SevenNet-0 (machine-learned potential) gives orthorhombic RuHf2Si2 (Immm) a cell volume per atom of 16.5 Å³/atom.

rMS-RPBEl predicts that hexagonal PtSrP (P-6m2) has a cell volume per atom of 22.4 Å³/atom.

DFT (PBEsol) predicts that orthorhombic Zn3Se2Te (Imm2) (-3% (001) biaxial strain) has a cell volume per atom of 23.5 Å³/atom.

DFT (r2SCAN) gives hexagonal IrLaP (P63/mmc) a cell volume per atom of 20.8 Å³/atom.

DFT (PBEsol) gives orthorhombic Zn2CdSe3 (Imm2) (at 4 GPa) a cell volume per atom of 22.8 Å³/atom.

hybrid DFT (HSE06) predicts that stannite Cu2ZnSiTe4 (I-42m) (at 3 GPa) has a cell volume per atom of 25.6 Å³/atom.

HSE12 predicts that tetragonal AuPt5 (P4/mmm) (+1.2% (001) biaxial strain) has a cell volume per atom of 15.6 Å³/atom.

r2SCAN+SOC gives In3PAsSb (Cm) a cell volume per atom of 29.7 Å³/atom.

HISS+SOC gives rhombohedral Bi3Ga2AlRb3H3 (R3) a cell volume per atom of 27.9 Å³/atom.

hybrid DFT (HSE06) gives tetragonal KCsH2I4 (I422) a cell volume per atom of 40.6 Å³/atom.

MACE-MPA-0+D3(BJ) (machine-learned potential) gives monoclinic YLa3O6 (Cm) a cell volume per atom of 15.5 Å³/atom.

r2SCAN-L predicts that tetragonal Zn2MgO3 (I4/mmm) (+1.5% (001) biaxial strain) has a cell volume per atom of 9.8 Å³/atom.

Measurements on unstrained BaSb2O6 (P-31m) find a volume of 15.59 Å³/atom (294 K, diffraction). DFT (r2SCAN) gives BaSb2O6 (P4/mmm) (-2% biaxial strain in the (001) plane) a cell volume per atom of 13.6 Å³/atom.

hybrid DFT (HSE06) gives tetragonal AgPtIn2 (P4/mmm) a cell volume per atom of 19.0 Å³/atom.

MACE-MPA-0 (machine-learned potential) gives orthorhombic Cu2Ag2CaSrSi4 (C222) a cell volume per atom of 18.7 Å³/atom.

DFT-LDA gives triclinic Ga3In3SeS2Te3 (P1) (remark: doubtful: it relaxed to a cell whose proportions differ from the given one's by over 8%) a cell volume per atom of 26.2 Å³/atom.

B1WC gives KCa2InBr6 (R3) a cell volume per atom of 34.0 Å³/atom.

vdW-DF3-opt1 gives hexagonal PtPdGe (P63mc) a cell volume per atom of 15.8 Å³/atom.

rVV10 gives orthorhombic VW3Se4Te4 (Pmm2) a cell volume per atom of 24.0 Å³/atom.

In experiments on BaF2 (Fm-3m), the volume is 19.86 Å³/atom (diffraction). optB88-vdW predicts that BaF2 (P63/mmc) has a cell volume per atom of 17.0 Å³/atom.

DFT (PBEsol) gives Co2GaBiO6 (R3) (remark: not the ground state) a cell volume per atom of 10.5 Å³/atom.

SCAN gives trigonal KCsSeS (P3m1) a cell volume per atom of 37.8 Å³/atom.

PET-OMAD-S (machine-learned potential) gives monoclinic Pt2RuSc3 (C2/m) a cell volume per atom of 16.7 Å³/atom.

rVV10 gives trigonal InGeCrF6 (P3) a cell volume per atom of 16.4 Å³/atom.

hybrid DFT (HSE06) gives tetragonal AlLi2BS4 (I-4) a cell volume per atom of 17.3 Å³/atom.

DFT (PBEsol) gives trigonal TlSrCsCl6 (P312) a cell volume per atom of 37.0 Å³/atom.

hybrid DFT (HSE06) gives Cd2Zn2SSe3 (Amm2) a cell volume per atom of 25.1 Å³/atom.

SevenNet-0 (machine-learned potential) predicts that triclinic Pb2BeMgP2As2 (P1) has a cell volume per atom of 25.9 Å³/atom.

BEEF-vdW gives PdNi2Ge4 (R-3m) a cell volume per atom of 16.1 Å³/atom.

MACE-MPA-0 (machine-learned potential) predicts that Ni2SnSb (P-6m2) (+2.4% biaxial strain in the (0001) plane) has a cell volume per atom of 18.2 Å³/atom.

MACE-MPA-0 (machine-learned potential) predicts that Au2InZn3 (P-4m2) has a cell volume per atom of 20.5 Å³/atom.

hybrid DFT (HSE06) predicts that HfTaNbAu (I4/mmm) has a cell volume per atom of 18.6 Å³/atom.